Compound  Symmetry  System  Functional  Remark  Result  experiment
δ-WN  P6̄m2  (112̄0) face, 7.1 Å film  GGA-PBEsol  -  γ_surf 2.15 J m⁻²  -
LuFeVO₄ (lutetium iron vanadium oxide)  R3m  point defect Vac_O[0] (next to 3 Lu and 1 V), 28-atom cell  GGA-PBE  -  average nearest-neighbor outward relaxation at the defect site -0.042 angstrom; max. displacement of host atoms 0.162 angstrom  -
HfTi3  Pmmm  (110) surface, 4.9 Å film  GGA-PBE  -  electronic density of states near the Fermi level (within about 0.2 eV) 1.793 states/eV per atom  -
insizwaite (PtBi₂)  -  (001) face, 13.4 Å film  RPBE  doubtful: it includes the strain energy of another functional's geometry  γ_surf 0.56 J m⁻²  -
Hf₃ZrSn₄S₁₆ (hafnium zirconium tin sulfide)  P2/m  -  GGA-PBEsol  -  direction-averaged hole mass mh (harmonic mean) 0.336 m0; ΔH_mix relative to ZrSnS₄ (Imma) and HfSnS₄ (Imma) 0.101 meV atom⁻¹  -
WMoGeSi₃  Amm2  (010) face, 4.6 Å film  GGA-PBEsol  -  γ_surf 2.25 J m⁻²  -
Nb-Ru-Cu-Al compound NbRuCuAl  Pmmm  point defect V_Ru[0], 32-atom cell  r²SCAN  -  electronic density of states near the Fermi level (within about 0.4 eV) 0.549 states/eV per atom  -
NiAs-type CrTe  -  (112̄0) face, 4.0 Å film  HSE  -  maximum atom-resolved spin moment 3.986 μ_B  -
CdHgSeTe  R3m  (11-20) surface, 6.8 Å film  GGA-PBE  -  γ_surf 0.18 J m⁻²  -
baddeleyite-type HfO₂  -  (010) face, 10.4 Å film  GGA-PBE  -  E_vac − E_CBM 1.89 eV  HfO2 (phase not stated): electron affinity = 2.5 eV
HfSn₃S₈ (hafnium tin sulfide)  P1  -  HSE06@PBE  -  calculated width of the largest electronic gap close to EF 0.969 eV; calculated ε(lowest unoccupied) − ε(highest occupied) 0.969 eV  -
ZrTiSi₄ (zirconium titanium silicide)  P2₁/m  (010) face, 5.4 Å film  GGA-PBEsol  doubtful: it includes the strain energy of another functional's geometry  γ_surf 1.89 J m⁻²  -
Sc4AlInN6  C2  Si substituting for N (site 1 of 3), 1 in 24  MACE-MPA-0 (machine-learned potential)  -  substitution energy 5.58 eV  -
GaP  R-3m  neutral Ga vacancy, 28-atom cell  r2SCAN+D3(BJ)  -  calculated width of the largest electronic gap close to EF 0.487 eV; calculated ε(lowest unoccupied) − ε(highest occupied) 0.000 eV  undoped GaP (phase not stated): band gap = 2.24 eV (indirect, fundamental absorption edge)
Ta-W compound TaW  -  film, in (010) orientation,, about 9 Å thick ({110} on the underlying cubic axes), with Ti for the outermost Ta  GGA-PBEsol  -  mean nearest-neighbour distance 2.680 angstrom; vertical distance between the top and bottom atoms 6.744 angstrom; substituent–host nearest-neighbor distance in the film 2.735 angstrom  -
WSSe  P3m1  sheet, 1 layer  PET-MAD-S 1.6+D3(BJ) (machine-learned potential)  -  cleavage energy Ecl 0.46 J m⁻²  -
HfTiO₄ (hafnium titanium oxide)  Pmmm  -  r²SCAN  -  calculated bandgap energy 2.28 eV  HfTiO4 (orthorhombic, Pbcn): optical gap = 3.42 eV (film, annealed, indirect allowed transition, XPS Hf:Ti 0.38:0.62, optical absorption)
Ba₂PtH₆ (barium platinum hydride)  Cmce  (110) face, 8.2 Å film  AM05  -  E_vac − E_CBM 1.32 eV  -
Ta₄WC₅ (tantalum tungsten carbide)  C2/m  -  r²SCAN  -  unit-cell edge length c 12.97 angstrom; crystallographic density Dx 14.61 g/cm^3; mean nearest-neighbour distance 2.217 angstrom; average distance from W to its 6 nearest neighbors 2.200 angstrom  -
Ga₃AlAs₄ (gallium aluminum arsenide)  Cm  (010) face, 4.1 Å film  AM05  -  E_vac − E_CBM 3.42 eV  -
InGaNAs  R3m  -  PET-MAD-S 1.6 (machine-learned potential)  -  G_VRH 21.02 GPa; E_VRH 57.76 GPa; stiffness matrix element C11 84.43 GPa; stiffness matrix element C12 57.06 GPa; stiffness matrix element C13 69.45 GPa; stiffness matrix element C33 178.9 GPa  -
Fe-Co-Ni compound FeCoNi  P3m1  -  EAM (force field)  -  stiffness matrix element C44 48.55 GPa; Poisson's ratio νH in the Hill approximation 0.341; longitudinal acoustic velocity (polycrystalline average) 5.167 km/s; transverse acoustic velocity vT in polycrystalline form 2.537 km/s; ΘD (elastic) 379.5 K  FeCoNi (alloy, Fm-3m): Poisson's ratio = 0.34 (isotropic average from single-crystal sound velocities)
beta-Si₃N₄  -  -  rVV10  -  calculated bandgap energy 4.40 eV  Si3N4 (amorphous): band gap = 5.0 eV (stoichiometric)
Ba₂TiNbO₆ (barium titanium niobium oxide)  P4/mmm  -  GGA-PBE  -  atomic volume 13.6 A^3/atom  -